Q: What does SevenNet-0 (machine-learned potential) give for AgInSnO4 (I-4)?
A: The incompressibility is 48 GPa.

Task: estimate the rev-vdW-DF2 result for GaBNAs (P-6m2) ((0001) plane strained biaxially by -2%) (remark: without LO-TO splitting).
Answer: top zone-centre optical mode 978 1/cm

Task: estimate the PBEsol result for Cd4SnSe5 (I4/mmm) (uniaxial [110] strain of -1%).
Answer: lowest ω_opt(Γ) (< 0 if imaginary) 31.66 1/cm

Task: estimate the r²SCAN result for magnesium orthosilicate (P-3m1) (uniaxial [1-100] strain of +1.2%) (remark: without LO-TO splitting).
Answer: top zone-centre optical mode 982 1/cm
Experimentally, unstrained Mg2SiO4 (Fd-3m) has a highest zone-centre phonon of 834 cm⁻¹ (Raman).

Q: What does MS-B86bl give for rock-salt indium nitride (uniaxial [110] strain of +3%)?
A: The atomic volume is 13.0 Å³/atom.
In experiments on unstrained InN (P63mc), the volume is 15.39 Å³/atom (diffraction).

Q: What does HSE06@PBE give for gold(I) chloride (I41/amd)?
A: The calculated Eg is 2.36 eV.

Q: What does HLE16 give for CuAgSe4O10 (P-1)?
A: The net magnetic moment μ is 0.00 μ_B/atom.

Q: What does PET-OMat-S (machine-learned potential) give for CsMnSe2 (I-4m2)?
A: The ΔHf is -0.71 eV atom⁻¹.